Simulation summary

Crystal & Space group & System & expt. & Functional & Remark & Result \\
\hline
HgMgSe$_2$ & No. 156 & Sb substituting for Se (next to 1 Hg and 3 Mg), x_Sb = 5.56% & - & r²SCAN & - & calculated largest eigenvalue gap in the neighborhood of the Fermi level 0.396 eV; calculated occupied-unoccupied gap 0.000 eV \\
AlGa$_4$InP$_6$ & No. 1 & neutral antisite Ga on the P sublattice (site 2 of 6), calculated in a cell of 24 atoms & - & HSE & - & calculated largest eigenvalue gap in the neighborhood of the Fermi level 0.866 eV; calculated occupied-unoccupied gap 0.000 eV; net spin magnetization integrated over the cell 0.000 μB; maximum local spin moment 0.000 μB \\
tin difluoride & No. 92 & - & - & GGA-PBE & - & calculated largest eigenvalue gap in the neighborhood of the Fermi level 3.260 eV; calculated occupied-unoccupied gap 3.260 eV \\
AlInCdO$_4$ & No. 74 & - & - & HSE03 & - & calculated largest eigenvalue gap in the neighborhood of the Fermi level 2.775 eV; calculated occupied-unoccupied gap 2.775 eV \\
SiGe$_7$ & No. 215 & - & - & GGA-PBE & - & calculated largest eigenvalue gap in the neighborhood of the Fermi level 0.219 eV; calculated occupied-unoccupied gap 0.219 eV \\
tungsten(IV) telluride & - & freestanding sheet & - & HSE & - & calculated largest eigenvalue gap in the neighborhood of the Fermi level 1.806 eV; calculated occupied-unoccupied gap 1.806 eV \\
willemite-II trisilicon tetranitride & No. 220 & Se substituting for N, 1 in every 16 substituted & undoped Si3N4 (amorphous): band gap = 5.0 eV (approximate value) & HSE & - & calculated largest eigenvalue gap in the neighborhood of the Fermi level 3.188 eV; calculated occupied-unoccupied gap 0.000 eV \\
AlIn$_2$P$_2$Sb & No. 44 & - & - & GGA-PBEsol & - & calculated largest eigenvalue gap in the neighborhood of the Fermi level 0.340 eV; calculated occupied-unoccupied gap 0.340 eV \\
W$_2$SSe$_3$ & No. 156 & neutral missing Se atom (site 1 of 3), calculated in a cell of 24 atoms & - & r2SCAN0 & - & calculated largest eigenvalue gap in the neighborhood of the Fermi level 1.651 eV; calculated occupied-unoccupied gap 1.651 eV \\
corundum-type dirhodium trioxide & - & P substituting for O, x_P = 16.7% & undoped Rh2O3 (corundum, R-3c): optical gap = 1.22 eV (298 K, indirect, reflectance) & mBJ & - & calculated largest eigenvalue gap in the neighborhood of the Fermi level 1.180 eV; calculated occupied-unoccupied gap 0.000 eV \\
AlGaO$_3$ & No. 8 & - & AlGaO3 (alloy, R-3c): band gap = 6.45 eV (film, XPS energy-loss onset) & HSE06+D3(BJ)-ATM & - & calculated largest eigenvalue gap in the neighborhood of the Fermi level 5.041 eV; calculated occupied-unoccupied gap 5.041 eV \\
barium zirconium oxide & No. 166 & Bi substituting for Zr, biaxial ε$_∥$ = -2% on (111), 25% Bi & BaZrO3 (Pm-3m): optical gap = 4.76 eV (assuming an indirect gap, at an unstated temperature, from a Tauc plot of transmission, on a single crystal) & GGA-PBEsol & - & calculated largest eigenvalue gap in the neighborhood of the Fermi level 1.261 eV; calculated occupied-unoccupied gap 0.000 eV \\
w-boron nitride & No. 186 & neutral B self-interstitial, calculated in a cell of 48 atoms & undoped BN (h-BN, P63/mmc): band gap = 6.1 eV & mBJ & doubtful & calculated largest eigenvalue gap in the neighborhood of the Fermi level 2.023 eV \\
Mg$_2$SSe & No. 160 & - & - & SCAN & - & calculated largest eigenvalue gap in the neighborhood of the Fermi level 3.414 eV; calculated occupied-unoccupied gap 3.414 eV \\
ZrGeO4 & I-4m2 & Nb substituting for Zr, 1 in 5 & - & HSEsol & - & calculated largest eigenvalue gap in the neighborhood of the Fermi level 3.850 eV; calculated occupied-unoccupied gap 0.849 eV; net spin magnetization integrated over the cell 0.987 μB; maximum local spin moment 0.768 μB \\
CdPb$_4$STe$_4$ & No. 8 & neutral antisite Te on the Pb sublattice (site 2 of 4), calculated in a cell of 30 atoms & - & HSE06@PBE & - & calculated largest eigenvalue gap in the neighborhood of the Fermi level 0.829 eV; calculated occupied-unoccupied gap 0.829 eV \\
Mg2SnGeO6 & R3 & - & - & GGA-PBEsol & - & calculated largest eigenvalue gap in the neighborhood of the Fermi level 2.808 eV; calculated occupied-unoccupied gap 2.808 eV \\
GeSi3O8 & Cmmm & - & - & HSE & - & calculated largest eigenvalue gap in the neighborhood of the Fermi level 5.608 eV; calculated occupied-unoccupied gap 5.608 eV \\
Y$_2$CsCAs & No. 99 & +1% biaxial strain in the (001) plane, indexed on the ordered cell & - & PBE0 & - & calculated largest eigenvalue gap in the neighborhood of the Fermi level 1.844 eV; calculated occupied-unoccupied gap 1.844 eV \\
SnSi$_5$C$_6$ & No. 8 & neutral missing C atom (site 1 of 6), calculated in a cell of 36 atoms & - & r²SCAN & - & calculated largest eigenvalue gap in the neighborhood of the Fermi level 1.011 eV; calculated occupied-unoccupied gap 0.000 eV \\
Sn4S5Se3 & Pm & neutral Se-on-Sn antisite (site 3 of 4), 24-atom cell & undoped SnS1.25Se0.75 (alloy, P-3m1): optical gap = 1.71 eV (300 K, piezoreflectance) & PBE+D3(BJ) & - & calculated largest eigenvalue gap in the neighborhood of the Fermi level 0.660 eV; calculated occupied-unoccupied gap 0.660 eV \\
HfZr3O8 & P-42m & neutral Zr vacancy (site 1 of 2), 24-atom cell & - & AM05 & - & calculated largest eigenvalue gap in the neighborhood of the Fermi level 3.170 eV; calculated occupied-unoccupied gap 0.087 eV \\
ThSiO4 & I41/amd & neutral O interstitial, 36-atom cell & - & HSE & - & calculated largest eigenvalue gap in the neighborhood of the Fermi level 6.665 eV; calculated occupied-unoccupied gap 6.665 eV \\
ruthenium(IV) sulfide & No. 58 & - & RuS2 (Pa-3): band gap = 1.22 eV (single crystal, optical absorption) & GGA-PBE & - & calculated largest eigenvalue gap in the neighborhood of the Fermi level 0.692 eV; calculated occupied-unoccupied gap 0.692 eV \\
cesium cadmium tribromide & No. 194 & - & optical gap = 4.1 eV (experimental value quoted from earlier work) & HSE06@PBE & - & calculated largest eigenvalue gap in the neighborhood of the Fermi level 4.059 eV; calculated occupied-unoccupied gap 4.059 eV \\
kochkarite (Bi$_4$PbTe$_7$) & - & neutral missing Bi atom (site 2 of 2), calculated in a cell of 36 atoms & undoped Bi4PbTe7 (P-3m1): band gap = 0.2 eV & r2SCAN+D3(BJ) & doubtful: the moment doesn't fit the electron count, so bands are partly filled on this k-mesh & calculated largest eigenvalue gap in the neighborhood of the Fermi level 0.602 eV; calculated occupied-unoccupied gap 0.000 eV \\
InGaAl2P4 & P3m1 & - & - & HSE & - & calculated largest eigenvalue gap in the neighborhood of the Fermi level 1.984 eV; calculated occupied-unoccupied gap 1.984 eV \\
Ga$_8$Te$_2$Se$_5$S & No. 6 & - & - & PBE+D3(BJ) & - & calculated largest eigenvalue gap in the neighborhood of the Fermi level 0.576 eV; calculated occupied-unoccupied gap 0.576 eV \\
zinc silicon nitride & No. 160 & neutral missing N atom (next to 1 Si), calculated in a cell of 28 atoms & - & PBEsol+D3 & - & calculated largest eigenvalue gap in the neighborhood of the Fermi level 1.127 eV; calculated occupied-unoccupied gap 0.022 eV \\
TaRbCs$_2$O$_8$ & No. 121 & As substituting for O (7-fold site), 1 in every 16 substituted & - & GGA-PBEsol & - & calculated largest eigenvalue gap in the neighborhood of the Fermi level 1.626 eV; calculated occupied-unoccupied gap 0.749 eV \\
TiSiC2 & Cm & Sb substituting for Si (site 4 of 5), 10% Sb & - & HSE03 & - & calculated largest eigenvalue gap in the neighborhood of the Fermi level 1.084 eV; calculated occupied-unoccupied gap 0.154 eV; net spin magnetization integrated over the cell 1 μB; maximum local spin moment 0.125 μB \\
AgAlS2 & P3m1 & Sc substituting for Al, 1 in 9 & undoped AgAlS2 (chalcopyrite, I-42d): band gap = 3.13 eV & GGA-PBE & - & calculated largest eigenvalue gap in the neighborhood of the Fermi level 1.776 eV; calculated occupied-unoccupied gap 1.776 eV \\